GGA-PBEsol gives hexagonal Pt₂Si (-1.5% isotropic strain within the (0001) plane) a theoretical bandgap energy of 0.00 eV.
SevenNet-l3i5+D3(BJ) (machine-learned potential) gives Sr₂SiCO₆ in R32 (remark: without LO-TO splitting) a maximum zone-center phonon frequency (no LO-TO splitting) of 1344 1/cm.
GGA-PBE gives LiCu₃In₂ in P3̄m1 a density of 6.300 g/cm^3, an average nearest-neighbor distance ⟨d_NN⟩ of 2.548 Å, a unit-cell parameter a of 4.235 Å, a lattice parameter c of 14.50 Å and an average nearest-neighbor distance at the 6-coordinate In site of 2.736 Å.
PET-OMat-S (machine-learned potential) gives MnFe₂Ni₂ in P4/mmm a C44 of 125.7 GPa.
r²SCAN+rVV10 gives ZrReS₂Te₂ in P6̄m2 (at 1 GPa) an average DOS within approximately ±0.2 eV of the Fermi level of 0.893 states/eV per atom.
r²SCAN gives Sr₂Ca₂Mn₃F₁₄ in P6̄2m a maximum atom-resolved spin moment of 4.610 Bohr magnetons.
PET-OMAD-S+D3(BJ) (machine-learned potential) predicts that PbCdTe₂ in P3m1 (at 1.5 GPa) has a cell volume per atom of 36.6 A^3/atom.
GGA-PBEsol predicts that a 2D slab of BiSbTe₃ has a conduction-band effective mass of 0.09 mₑ.
r²SCAN gives CsRbAl2Cl6 in F-43m a density of 2.832 g/cm^3, an average nearest-neighbor distance ⟨d_NN⟩ of 2.667 Å, a unit-cell parameter a of 10.44 Å and an average nearest-neighbor distance at the 6-coordinate Al site of 2.610 Å.
LDA predicts that La2Ag2Zr3O10 in I4/mmm has a conduction-band effective mass of 0.62 mₑ.
GGA-PBE gives a sheet of CrFeBr4 (remark: not the ground state) a total magnetic moment per atom of 1.22 μB/atom.
SCAN predicts that In₂Sc₄BN₇ in Imm2 (remark: doubtful) has a conduction-band effective mass of 1.38 mₑ.
GGA-PBE gives In2PSb in P3m1 (+1% uniaxial strain along [0001]) a cell volume per atom of 31.5 A^3/atom.
PET-OMat-S (machine-learned potential) predicts that NbTiSi4 in F222 has a polycrystalline shear modulus in the Voigt-Reuss-Hill approximation of 116.5 GPa and a Hill-averaged Young's modulus of 280.1 GPa.
GGA-PBEsol gives Pt3NiSi4 in Cmc21 (-3% biaxial strain in the (001) plane) (remark: doubtful) a ΔE vs. the undeformed cell of 26.88 meV atom⁻¹.
GGA-PBE gives HfMo₃S₈ in P6̄m2 an average DOS within approximately ±0.4 eV of the Fermi level of 0.097 states/eV per atom.
GGA-PBE gives SnSi₃O₈ in C2/m (-3% isotropic strain within the (010) plane) a hole conductivity effective mass (directional harmonic mean) of 1.304 mₑ, a ΔE vs. the undeformed cell of 23.65 meV atom⁻¹ and a mean in-plane stress σ_∥ (positive = tensile) of -14.39 GPa.
GGA-PBEsol gives Zr4CSb4 in I4/mmm (on the lattice of Zr4CAs4) an average nearest-neighbor distance ⟨d_NN⟩ of 2.484 Å and a mean distance between the Sb site and its first-shell neighbors of 2.704 Å.
RPBE predicts that Ni₄GeS₈ in F4̄3m has an average DOS within approximately ±0.4 eV of the Fermi level of 0.652 states/eV per atom.
PBE+U predicts that Sr₄La₂Mn₆O₁₃ in Fmmm has a formation energy from the elements of -2.61 eV per atom.
GGA-PBEsol predicts that MoGeSi in I4mm (+2.4% isotropic strain within the (001) plane) (remark: doubtful: the average over energy may be far from the value at the Fermi level itself, and can even change the other way) has an average DOS within approximately ±0.2 eV of the Fermi level of 0.111 states/eV per atom.
GGA-PBE predicts that fluorite-type NiSi₂ (at 8 GPa) has an average DOS within approximately ±0.2 eV of the Fermi level of 0.293 states/eV per atom, a mean magnitude of the group velocity on the Fermi surface of 6.563 10⁵ m/s, a Drude plasma energy ħω_p averaged over directions of 5.527 eV and an orientationally averaged ρλ figure of merit of 12.91 10⁻¹⁶ Ω m². In the lab, NiSi2 (Fm-3m) at ambient pressure shows a plasma energy of 4.6 eV.
PET-OMat-S (machine-learned potential) gives TlBiS2 in R-3m (+0.75% biaxial strain in the (0001) plane) a lowest zone-center optical phonon frequency (negative if imaginary) of 36.91 1/cm.
LDA (VWN) gives NiPtAu₂ in P6̄m2 an average DOS within approximately ±0.2 eV of the Fermi level of 0.976 states/eV per atom, a mean magnitude of the group velocity on the Fermi surface of 3.454 10⁵ m/s, a spin polarization around the Fermi energy of -48.44 % and a maximum atom-resolved spin moment of 0.368 Bohr magnetons.